We ran r²SCAN on Cu3Au-type Zn3Mn and found that its density ρ is 7.54 g/cm3, its E_hull (compound itself excluded from the hull) is -20 meV per atom, its energy of cohesion is 2.01 eV atom⁻¹ and its electronic DOS g(EF) is 0.37 per eV per atom.
When CrBaF5 (P212121) is calculated with r²SCAN, with HSE06's ε∞, the frequency of the highest optical mode at the Γ point (LO–TO splitting included) is 637 cm-1.
When calcite-type ScBO3 (R-3c) is calculated with HSE, the lattice thermal conductivity (LTC) along the highest-LTC direction, HSE06-BTE, 300 K is 18.81 W m-1 K-1.
When RhHoSr3O6 (R-3c) is calculated with r²SCAN+rVV10, the V/N is 14 Å3/atom.
We ran r²SCAN on LaSbO4 (lanthanum orthoantimonate) (P21/c) (non-spin-polarized) and found that its V/N is 15 Å3/atom.
When Pd5MnS (P4/mmm) is calculated with HSE, the calculated band-gap energy is 0.0 eV.
We ran r²SCAN0 on zircon-type scandium orthoarsenate and found that its magnetic moment per atom is 0.0 μ_B/atom.
When NaZr3Te6 (P-3m1) is calculated with r²SCAN, the G is 18 GPa and the E is 44 GPa.
We ran r²SCAN on vaterite-type gadolinium orthoborate (C2/c) and found that its V/N is 11 Å3/atom. Experimentally, it has a volume of 11.34 Å³/atom (293 K, diffraction).
When Zn2TeSe (P-4m2) is calculated with HSEsol (remark: without LO-TO splitting), the ω_max(Γ) is 198 cm-1.
When MnRa2S3 (Pnma) is calculated with time-dependent r²SCAN, the energy of the dominant peak in the electron energy-loss spectrum from time-dependent DFT is 22.8 eV.
We ran rev-vdW-DF2 on InGeTe3 (P-31m) and found that its V/N is 32 Å3/atom.